Al5As2NP2 (space group R3m) | DFT-r2SCAN | electron effective mass 0.20 electron masses
AgBGe (space group P63/mmc) | BLYP (remark: doubtful: it relaxed to a cell whose proportions differ from the given one's by over 8%) | formation energy 0.6 eV per atom
CNTaW (space group Pmm2), biaxially strained by -1% in the (001) plane | optB88-vdW | density of states within about 0.2 eV of the Fermi level 0.088 states/eV per atom
CuRh (space group P-6m2) | SevenNet-l3i5 (machine-learned potential) | bulk modulus 198 GPa
N2RuW (space group Cc) | DFT-r2SCAN | volume 11 Å³ per atom
B2 CoFe (space group Pm-3m) | r2SCAN+rVV10 | magnetic moment 2.4 μB per atom; vs experimental value: saturation moment per atom = 2.5 μB (0 K)
bismuth antimonate (BiSbO4) (space group P-4m2) | DFT-PBE | volume 13 Å³ per atom; vs experimental value: BiSbO4 (C2/c): volume = 12.86 Å³/atom (293 K, diffraction)
GeBiInSe4 (space group I-4m2) | DFT-PBEsol | density of states at the Fermi level 0.235 states/eV per atom
MoN2Zr (space group R-3m) | DFT-PBEsol | volume 11 Å³ per atom
yttrium oxide (Y2O3) (space group P42/mcm) | DFT-PBE (remark: doubtful: it includes the strain energy of another functional's geometry) | formation energy -3.3 eV per atom; vs experimental value: Y2O3 (Ia-3): formation enthalpy = -1907 kJ/mol (298 K)
GeS2Se2Sn, isolated sheet, uniaxial strain of +2.4% parallel to the shortest primitive vector | DFT (LDA) | electron affinity 5.9 eV
InSbSeTe2 (space group R3m) | r2SCAN+rVV10 (remark: doubtful: it includes the strain energy of another functional's geometry) | formation energy -0.3 eV per atom